[r²SCAN] L12 Pd3Ti: density of states within about 0.4 eV of the Fermi level = 0.820 states/eV per atom, highest zone-centre vibration of the computed cell = 250.0 cm⁻¹
[rMS-RPBEl] CsLi2Sb (space group Pmmn) (remark: doubtful: the cell isn't fully relaxed): hole mass (harmonic mean over directions) = 0.394 m_e
[PBEsol] BaCu2S2Se2Sn (space group No. 5): energy of formation = -0.75 eV/atom
[HISS] Au2BaP6Si4Sr (space group No. 6): volume = 22.9 Å³/atom
[WC] AuIn (space group P63/mmc): energy of formation = -0.17 eV/atom; vs measured: AuIn (phase not stated): formation enthalpy = -10.8 kcal/mol (298.15 K)
[PBEsol] KNb2O6Rb (space group No. 107) (remark: doubtful): mean electron mass = 0.40 m_e
[EAM (force field)] AlCu2Ni (space group No. 123) (remark: without LO-TO splitting): top optical phonon = 300 cm-1
[PBEsol] Au5SbZr (space group No. 123): energy of formation = -0.20 eV/atom
[HSEsol] Ba2FO3Y (space group No. 129): calculated smallest direct gap = 4.873 eV, hole mass (harmonic mean over directions) = 1.110 m_e
[r²SCAN] ScZnNiIn (space group F-43m): density of states within about 0.2 eV of the Fermi level = 0.467 states/eV per atom, mean Fermi velocity = 4.647 10⁵ m/s, Drude plasma energy (mean over directions) = 4.271 eV, resistivity times mean free path, ρλ (mean over directions) = 14.04 10⁻¹⁶ Ω m²
[r2SCAN+rVV10] NaSnBr3 (space group Cmc21), +0.5% biaxial strain in the (010) plane: lattice constant a = 4.279 Å, lattice constant b = 20.34 Å, lattice constant c = 7.294 Å, density = 3.990 g/cm³, mean distance to the nearest neighbour = 2.856 Å, shortest distance from Sn to its first shell of neighbours = 2.713 Å
[r2SCAN+rVV10] HfPtSe6Zr (space group No. 8) (remark: doubtful): mean electron mass = 1.12 m_e
[PBEsol] Ga5PSb4 (space group I-4): elastic constant C13 = 40.75 GPa, elastic constant C33 = 90.17 GPa, elastic constant C44 = 43.77 GPa, Poisson's ratio (Hill average) = 0.247, Vickers hardness (empirical estimate) = 5.245 GPa, longitudinal speed of sound in a polycrystal = 4.368 km/s
[PET-MAD-S 1.6 (machine-learned potential)] RuV4W (space group No. 65), (001)-plane biaxial strain: -1%: energy relative to the unstrained cell = 2.403 meV/atom, mean in-plane stress, positive in tension = -2.776 GPa
[r²SCAN] Sc3SiC (space group Pm-3m): lowest optical phonon at the zone centre (negative if imaginary) = 178.4 cm⁻¹
[Tersoff (force field)] zinc blende beryllia, (001)-plane biaxial strain: +1.5%: volume = 7.6 Å³/atom; vs measured: unstrained BeO (P63mc): volume = 6.90 Å³/atom (diffraction)
[MACE-MPA-0 (machine-learned potential)] CuF6Ge (space group No. 2): volume = 13.0 Å³/atom
[SCAN0] bronze-phase titania, -0.5% [010] uniaxial strain: calculated band gap = 5.48 eV; vs measured: TiO2 (TiO2 (B), C2/m): band gap = 3.0 eV (n-type)
[MACE-MPA-0 (machine-learned potential)] Al3Si2Sr3Zn (space group No. 189) (remark: without LO-TO splitting): top optical phonon = 237 cm-1
[PET-OMAD-S (machine-learned potential)] AlCu4InSc6 (space group No. 139): volume = 17.8 Å³/atom
[r²SCAN] BrClCs2I4Pb2 (space group No. 38): hole mass (harmonic mean over directions) = 0.224 m_e, highest zone-centre vibration of the computed cell = 183.8 cm⁻¹
[PET-OMat-S+D3(BJ) (machine-learned potential)] AgLiS (space group No. 67): energy of formation = -0.78 eV/atom
[PET-MAD-S 1.6 (machine-learned potential)] Al3Sc2Zn (space group No. 166) (remark: without LO-TO splitting): top optical phonon = 444 cm-1
[N12] Y2CoAl3 (space group Cm): volume = 19.4 Å³/atom
[PBEsol] Ti2HfRh3 (space group P4/mmm), on the lattice of Ti2NbRh3: density of states within about 0.2 eV of the Fermi level = 0.904 states/eV per atom, Drude plasma energy (mean over directions) = 4.474 eV, Drude plasma energy (in the basal plane) = 4.773 eV, Drude plasma energy (along c) = 3.805 eV, resistivity times mean free path, ρλ (mean over directions) = 9.828 10⁻¹⁶ Ω m², resistivity times mean free path, ρλ (in the basal plane) = 8.727 10⁻¹⁶ Ω m²
[SCAN+rVV10] Ag4PdSr (space group No. 187): density of states within about 0.2 eV of the Fermi level = 0.269 states/eV per atom
[PBEsol] AlIn2Zr (space group No. 119): bulk modulus = 95 GPa
[PET-OMat-S (machine-learned potential)] VCr3B2 (space group Fmm2), -0.8% uniaxial strain along [001] (remark: without LO-TO splitting): top optical phonon = 638 cm-1
[HSE06] O4PbSi (space group No. 13), lattice parameters set to SnSiO4 values: calculated band gap = 3.03 eV
[OFR2] CdIrPbRh (space group No. 216): density of states within about 0.2 eV of the Fermi level = 0.684 states/eV per atom, mean Fermi velocity = 3.516 10⁵ m/s
[PET-OMAD-S (machine-learned potential)] As2KLiMg2 (space group No. 99) (remark: without LO-TO splitting): top optical phonon = 316 cm-1
[PBEsol] ClKO2Se (space group No. 11): volume = 22.6 Å³/atom